CrFeP (Pnma): theory against experiment

### Volume
| source | value | notes |
|---|---|---|
| r²SCAN | 11.45 Å³/atom | calculated |
| GGA-PBE | 11.3 Å³/atom | calculated |
| measured | 11.55 Å³/atom | diffraction |